compound; space group; system; expt.; theory; remark; average volume per atom [Å³ per atom]
rhombohedral Al1 Na1 S2; R3m; -; -; PBEsol; -; 19.4
WMoCo8Al2; P3m1; -; -; r2SCAN; doubtful; 12.1
cubic Cu1 La1 O3; Pm3̄m; -; Cu1 La1 O3 (P4/mmm): volume = 11.59 Å³/atom (diffraction); PBEsol; -; 11.1
cubic Cr2 Ru1; Fd3̄m; under an applied pressure of 3 GPa; -; GAM; -; 12.1
rhombohedral ordered Ga₀.₂In₀.₆Al₀.₂N; R3m; -; -; HISS; -; 13.3
tetragonal As1 La1 Pd1 Rh1 Sb1; P4/nmm; -3% isotropic strain within the (001) plane; -; r2SCAN; -; 20.1
tetragonal ordered TiIn₀.₈Ga₀.₂; P4/mmm; uniaxial strain ∥ [110]: -1.5%; -; PET-OMat-S (machine-learned potential); -; 18.5
monoclinic Hf2 Si3 Ti2; C2/m; -; -; SOGGA; -; 16.2
In3Ga4SbAs6; R3m; +1% biaxial strain in the (0001) plane; -; r2SCAN; -; 26.5
orthorhombic Cu2 O3 Sr1; Cmmm; -; -; r2SCAN; -; 13.2
orthorhombic Ag7 Al1; Pmmm; -; -; LAK; -; 18.8
hexagonal Ga2 Lu3 Mg3 Ni1; P6̄2m; -; -; PET-OMat-S (machine-learned potential); -; 20.8
trigonal Pt2 S3 Se3 Sn1; P3m1; -1.6% isotropic strain within the (0001) plane; -; r2SCAN+D3(BJ)-ATM; -; 21.5
monoclinic F3 Ga2; C2/m; under an applied pressure of 8 GPa; -; r2SCAN; -; 12.6
trigonal As2 Ge2 Te5; P3̄m1; -; -; r2SCAN+rVV10; -; 27.5
monoclinic Ag1 Cl2 F4 Fr1 Sn1; C2; +1.6% isotropic strain within the (001) plane; -; r2SCAN+rVV10; -; 25.0
tetragonal ordered In₀.₅Ga₀.₃₇₅Al₀.₁₂₅As; P4̄m2; uniaxial strain ∥ [110]: -3%; -; PBEsol; -; 25.2
beta-indium(II) selenide; -; -; -; PET-OMat-S+D3(BJ) (machine-learned potential); -; 29.5
orthorhombic Be3 S1 Te3 Zn1; Ima2; -; -; r2SCAN; -; 21.9
monoclinic ordered Cd₀.₁₂₅Hg₀.₁₂₅Zn₀.₇₅Te; Cm; uniaxial strain ∥ [010]: -1.5%; -; r2SCAN; -; 30.0
monoclinic C1 Ge1 Sc6; P2/m; -; -; MACE-MPA-0 (machine-learned potential); -; 22.0
tetragonal ordered Mg₀.₄Hg₀.₄Zn₀.₂Te; I4̄m2; -; -; r2SCAN; -; 33.4
tetragonal Hf4 Ni5 Y1; P4/mmm; -; -; r2SCAN; -; 16.4
monoclinic Hf1 Nb1 S4; C2/m; -; -; rev-vdW-DF2; -; 20.3